First-principles data

We ran PET-OMat-S (machine-learned potential) on beta-Si<sub>3</sub>N<sub>4</sub> (P = 6 GPa) and found that its cell volume per atom is 10.4 Å^3/atom. Measurements on Si3N4 (P63/m) at ambient pressure find a volume of 10.40 Å³/atom (295 K, diffraction).
We ran vdW-DF2 on Tl<sub>2</sub>SbBi (P4/mmm, No. 123) (P = 6 GPa) and found that its frequency of the lowest Γ-point optical mode (negative values denote imaginary frequencies) is -43.35 cm⁻¹.
We ran PBE+D3(BJ) on WSeS (P-6m2, No. 187) (-2.25% axial strain in the [11-20] direction) and found that its calculated minimum direct band gap is 1.673 eV. Experimentally, WSeS (alloy, P63/mmc) has an optical gap of 1.77 eV (1 layer, micro-photoluminescence peak).
When SnMg<sub>4</sub>SiO<sub>8</sub> (P3m1, No. 156) (+1% axial strain in the [0001] direction) is calculated with PBEsol, the static dielectric constant ε<sub>0</sub> is 11.1.
When a 2D slab of Sb<sub>2</sub>Br<sub>2</sub>ClI<sub>3</sub> is calculated with PET-MAD-S 1.6 (machine-learned potential), the E<sub>f</sub> is -0.69 eV/atom.
When black As (P = 0.5 GPa) is calculated with PBE+D3(BJ), the cell volume per atom is 21.4 Å^3/atom. When As (Cmce) at ambient pressure is measured, the volume is 22.13 Å³/atom (diffraction).
We ran PBEsol on MnHgS<sub>2</sub> (Cm, No. 8) and found that its magnetic moment is 0.00 μ_B/atom.
When Mg<sub>2</sub>GeSiO<sub>6</sub> (R3, No. 146) (R3 atomic arrangement with 12% mixed pairs) is calculated with rigid-ion Morse (force field), the cell volume per atom is 9.8 Å^3/atom.